DFT results

| Formula | Space group | System | Method | Remark | Result | expt. |
|---|---|---|---|---|---|---|
| Li4AuInPb2 | R-3m | - | PET-OMat-S (machine-learned potential) | - | lowest optical phonon at the zone centre (negative if imaginary) 30.84 cm⁻¹ | - |
| Ca2Sr2As2O | Cmm2 | +2% equibiaxial strain in (100), other strain components zero | DFT (r2SCAN) | - | hole mass (harmonic mean over directions) 0.410 m_e; energy relative to the unstrained cell 7.633 meV/atom; mean in-plane stress, positive in tension 2.405 GPa | - |
| V2Ni | Fm-3m | - | DFT (r2SCAN) | - | density of states within about 0.2 eV of the Fermi level 1.704 states/eV per atom; mean Fermi velocity 2.498 10⁵ m/s | - |
| ZnCdSe2 | R3m | - | DFT-PBEsol | - | energy relative to the P3m1 structure -2.95 meV/atom | - |
| NiFeMn | Imm2 | - | DFT-PBEsol | doubtful: the average over energy may be far from the value at the Fermi level itself, and can even change the other way | density of states within about 0.2 eV of the Fermi level 1.475 states/eV per atom | - |
| AuRbSe | Cmcm | shear strain of +4.5% between the [001] and [010] directions | DFT-PBEsol | - | calculated smallest direct gap 1.826 eV | - |
| Nb4LiNa3O12 | C2 | +1.5% biaxial strain parallel to (001) | DFT-PBEsol | doubtful | hole mass (harmonic mean over directions) 2.538 m_e | - |
| In9Fe3Sc2 | Ama2 | - | DFT-PBE | - | net moment 0.00 μB per atom | - |
| Al3P2As | C222_1 | - | DFT-PBEsol | doubtful | mean electron mass 0.31 electron masses | - |
| BaPbZr2O6 | Pmm2 | - | PBE0@PBE | - | calculated smallest direct gap 5.782 eV | - |
| rutile ZnF2 | - | +3% [001] uniaxial strain, lateral dimensions fixed | HSE06@PBE | - | calculated smallest direct gap 5.880 eV | unstrained ZnF2 (P42/mnm): band gap = 7.0 eV |
| Ru2Co | P-3m1 | in the unit cell of CoAl2 | DFT-PBEsol | - | Drude plasma energy (along c) 6.348 eV; resistivity times mean free path, ρλ (mean over directions) 4.119 10⁻¹⁶ Ω m²; resistivity times mean free path, ρλ (in the basal plane) 3.566 10⁻¹⁶ Ω m²; resistivity times mean free path, ρλ (along c) 5.970 10⁻¹⁶ Ω m² | - |
| zincblende InSb | F-43m | - | DFT (r2SCAN) | - | shear modulus (Hill average) 22.57 GPa; Young's modulus (Hill average) 57.75 GPa; elastic constant C11 63.73 GPa; elastic constant C12 33.58 GPa; elastic constant C44 29.58 GPa; Poisson's ratio (Hill average) 0.279 | shear modulus = 23 GPa (isotropic average), Young's modulus = 61.9 GPa (zincblende, isotropic polycrystal average), C11 = 67.2 GPa (ZnS type, single crystal, adiabatic), C12 = 36.5 GPa (cubic), C44 = 30.2 GPa (cubic ZnS structure), Poisson's ratio = 0.27 (sphalerite) |
| ScInGa2O6 | P-3m1 | - | SevenNet-0+D3(BJ) (machine-learned potential) | - | energy of formation -2.32 eV per atom | - |
| Ga2Pt | I4/mcm | - | DFT-PBE | - | density 10.88 g/cm³; mean distance to the nearest neighbour 2.662 Å; lattice constant a 6.141 Å; mean distance from the Pt site to its 10 nearest neighbours 2.698 Å | - |
| Bi2LiNaO6 | R3 | in the unit cell of NaLiNb2O6 | DFT-PBEsol | - | calculated smallest direct gap 1.058 eV | - |
| HgCdS2 | P3m1 | +2% [0001] uniaxial strain, lateral dimensions fixed | Stillinger-Weber (force field) | without LO-TO splitting | top optical phonon 364 cm⁻¹ | - |
| CoFeO2 | P4/mmm | -1.5% biaxial strain parallel to (001) | DFT-PBEsol | not the ground state | lattice constant a 2.945 Å; lattice constant c 4.261 Å; density 6.597 g/cm³; mean distance to the nearest neighbour 2.082 Å; shortest distance from Fe to its first shell of neighbours 2.082 Å; longest distance from Fe to its first shell of neighbours 2.130 Å | - |
| BiLiO3 | R-3 | - | MACE-MPA-0 (machine-learned potential) | - | elastic constant C11 149.5 GPa; elastic constant C12 69.42 GPa; elastic constant C13 13.40 GPa; elastic constant C33 71.81 GPa; elastic constant C44 0.65 GPa | - |
| quartz (SiO2) | P3_121 | +1.5% equibiaxial strain in (0001), other strain components zero | DFT-PBE | - | mean electron mass 0.50 electron masses | SiO2 (amorphous): electron mass = 0.5 m_e (film, tunnelling effective mass, thermally grown thin oxide, Fowler-Nordheim tunnelling) |
| 2H-InAs | - | - | GFN1-xTB (tight binding) | without LO-TO splitting | top optical phonon 232 cm⁻¹ | InAs (P63mc): highest zone-centre phonon = 217.2 cm⁻¹ (nanostructure, 78 K, Raman scattering) |
| Sn2GeSiO8 | Cmm2 | - | DFT-PBE | - | hole mass (harmonic mean over directions) 1.552 m_e | - |
| Zn3P2O8 | C2/c | - | DFT-PBE | doubtful | hole mass (harmonic mean over directions) 3.443 m_e | - |
| HgCd5S2Se4 | P3m1 | +1.6% biaxial strain parallel to (0001) | Stillinger-Weber (force field) | - | volume 27.3 Å³ per atom | - |